Computed values

Na2LaYS4 in P2/m by r2SCAN meta-GGA (remark: doubtful) -> electron effective mass 0.60 m_e
ordered Zr0.5Ti0.5O2 in I41md by DFT (PBEsol) -> electron effective mass 1.12 m_e
InSc2Al4N7 in R3m, -2% biaxial strain in the (0001) plane by r2SCAN meta-GGA -> electron effective mass 0.48 m_e
Li2Tl2SiS6 in Cc by SOGGA -> electron effective mass 0.34 m_e
C4H4GaI3N2 in P-1, +1.6% biaxial strain in the (001) plane, other dimensions held by HSE06+D3(BJ) -> electron effective mass 5.15 m_e
CsKTeSe in P3m1, +2.4% uniaxial strain along [11-20] by DFT (PBEsol) -> electron effective mass 0.28 m_e
Ca2ScTaO6 in P4/mmm by mBJ (remark: doubtful) -> electron effective mass 0.55 m_e
MgSn2ZnTe4 in Pmm2 by SCAN -> electron effective mass 0.28 m_e
Bi2O2Se in I4/mmm, -1.5% uniaxial strain along [100] by DFT-LDA (remark: doubtful: the gap is so narrow that the bands may be inverted) -> electron effective mass 0.15 m_e [experiment: unstrained Bi2O2Se (I4/mmm): electron mass = 0.37 m_e (along c)]
CdPb2ZnO4 in Imm2, at 2.5 GPa by DFT-LDA -> electron effective mass 0.23 m_e
NbS2H in R3m by DFT-LDA -> electron effective mass 0.63 m_e
C3H4I2O2 in P21/c, at 1.5 GPa by rVV10 (remark: doubtful) -> electron effective mass 5.51 m_e
Mg3Se2S in Pm by r2SCAN meta-GGA -> electron effective mass 0.24 m_e
CuInBr4 in C2/m by PBEsol+D3(BJ) (remark: doubtful) -> electron effective mass 0.33 m_e
Ag3AuHg2O8 in P-1, -1% uniaxial strain along [100] by r2SCAN meta-GGA (remark: doubtful) -> electron effective mass 1.97 m_e
Be2Zn5S7 in R3m by DFT (PBEsol) -> electron effective mass 0.24 m_e
CsRbAu2SSe in Amm2 by BLYP+D3 -> electron effective mass 0.40 m_e
Kr in Im-3m by HSE06+D3 -> electron effective mass 0.53 m_e [experiment: Kr (solid, Fm-3m): electron mass = 0.5 m_e (from Wannier series of methyl iodide impurity, impurity absorption spectra)]
Pb5CdSeTe5 in P3m1, -2.4% biaxial strain in the (0001) plane by r2SCAN meta-GGA -> electron effective mass 0.22 m_e
Pb2SrCaS4 in P2/m by HSE06 hybrid DFT -> electron effective mass 0.28 m_e
MgBe4SSe4 in R3m by r2SCAN meta-GGA -> electron effective mass 0.38 m_e
Ba2GaO3Br in P4/nmm by r2SCAN meta-GGA -> electron effective mass 0.37 m_e
BaTl2Se2O8 in R-3m, +1.8% shear strain between [0001] and [11-20] by HSE06 hybrid DFT -> electron effective mass 0.90 m_e
K2CP2 in C2/m by HSE06 hybrid DFT -> electron effective mass 1.10 m_e